Simulation summary

orthorhombic CrO$_{4}$Pb (Cmmm) by SevenNet-l3i5 (machine-learned potential) -> volume 12.2 Å³/atom; vs observed: CrO4Pb (P21/c): volume = 14.67 Å³/atom (diffraction)
Mg3ZnO4 (Pm-3m), -0.5% uniaxial strain along [110] by GGA-PBE -> volume 9.7 Å³/atom